First-principles data

B3LYP run on Al7 As2 P3 Sb2 [R3m], (0001) biaxial strain, ε = -1.5% finished: theoretical band gap = 1.4 eV
PET-OMat-S (machine-learned potential) run on Al1 In1 P1 Sb1 [Pmm2], (001) biaxial strain, ε = -1% finished: E_strained − E_unstrained = 1.306 meV atom⁻¹, average in-plane stress (tensile positive) = -0.766 GPa
PBE+D3(BJ) run on Sn3S4Se2 [P-3m1], -1.5% biaxial strain in the (0001) plane finished: a = 3.667 Å, lattice constant c = 17.81 Å, theoretical density = 5.142 g/cm³, ⟨d_NN⟩ = 2.604 Å, shortest S–neighbor distance in the first coordination shell = 2.582 Å, distance from sulfur to the furthest atom in its first coordination sphere = 2.584 Å
PET-OMat-S+D3(BJ) (machine-learned potential) run on S1 Se5 Sn2 Ti1 [P3m1], uniaxial strain ∥ [11-20]: +1.5% finished: atomic volume = 24 Å3/atom
PBEsol run on Ba2FeTaO6 [P4/mmm], at 12 GPa finished: atomic volume = 12 Å3/atom
PBEsol run on Hf1 O8 Ti2 V1 [Cmmm], uniaxial strain ∥ [100]: +0.8% finished: a = 6.590 Å, unit-cell edge length b = 6.562 Å, lattice constant c = 5.956 Å, theoretical density = 5.844 g/cm³, ⟨d_NN⟩ = 1.942 Å, shortest O–neighbor distance in the first coordination shell = 1.904 Å
PET-OMat-S (machine-learned potential) run on Pt2Sn3 [P63/mmc] finished: atomic volume = 22 Å3/atom [expt.: volume 21.08 Å³/atom (diffraction)]
MS2 run on Se1 Te1 Zr1, nanosheet, biaxial in-plane strain ε = -2% (remark: doubtful) finished: vacuum work function = 5.0 eV
PBE+D3(BJ) run on zinc-blende ZnTe finished: atomic volume = 29 Å3/atom [expt.: volume 28.22 Å³/atom (diffraction)]
PBEsol run on La1 O4 Ta1 [P-4m2] (remark: doubtful) finished: conduction-band effective mass = 0.84 m0
MS2 run on Al2 As1 Ga1 Sb2 [P3m1] finished: hole effective mass m_h* harmonically averaged over directions = 0.165 m0
PBE run on Cu2 Nb1 S6 Ta1 [Pmc21] finished: distance from tantalum to the furthest atom in its first coordination sphere = 2.811 Å
PBEsol run on O6 Sn1 Sr2 Zr1 [P4/mmm] finished: theoretical band gap = 3.3 eV
rVV10 run on Ge1 S2 Sn1 [P4mm] (remark: without LO-TO splitting) finished: highest Γ-point phonon frequency = 200 cm-1
GW (G0W0@PBEsol) run on rutile SnO2 [P42/mnm] finished: theoretical minimum direct band gap = 2.568 eV [expt.: band gap 3.6 eV (bulk)]
PBEsol run on Ca1 O24 Sr7 Zr8 [Pm-3m] (remark: doubtful: it includes the strain energy of another functional's geometry) finished: formation enthalpy = -3.3 eV per atom
PBE+U run on Eu1 Fe10 Mo2 [Immm] finished: maximum site-projected spin moment = 6.700 μ_B
PBEsol run on Al1 In1 Mg1 O4 [R3m], uniaxial strain ∥ [0001]: -2.4% finished: conduction-band effective mass = 0.30 m0
LDA run on Co1 Sb6 Te2 [P-62m] (remark: doubtful) finished: electronic DOS g(E_F) = 0.638 states/eV per atom
PBEsol run on C2 Na2 Pd1 [P-3m1], +2% (0001) biaxial strain, out-of-plane dimension fixed finished: conduction-band effective mass = 0.21 m0
PBE run on Cd1 Li2 Mg1 [P63/mmc] finished: formation enthalpy = -0.1 eV per atom
MACE-MPA-0 (machine-learned potential) run on Au1 Ir1 Nd1 Si3 [P-6m2] finished: elastic constant C11 = -16.38 GPa, elastic constant C12 = 286.2 GPa, elastic constant C13 = 100.2 GPa, elastic constant C33 = 250.4 GPa, elastic constant C44 = 7.02 GPa
PBE run on Al4 Co1 Fe2 Rh1 [P4/mmm] finished: theoretical density = 6.478 g/cm³, ⟨d_NN⟩ = 2.490 Å, a = 5.829 Å, lattice constant c = 2.878 Å, average nearest-neighbor distance at the 8-coordinate Fe site = 2.514 Å
PBEsol run on Ga6 In1 N7 [R-3m], using the Sc6InN7 cell parameters finished: ⟨d_NN⟩ = 2.238 Å, average nearest-neighbor distance at the 6-coordinate Ga site = 2.231 Å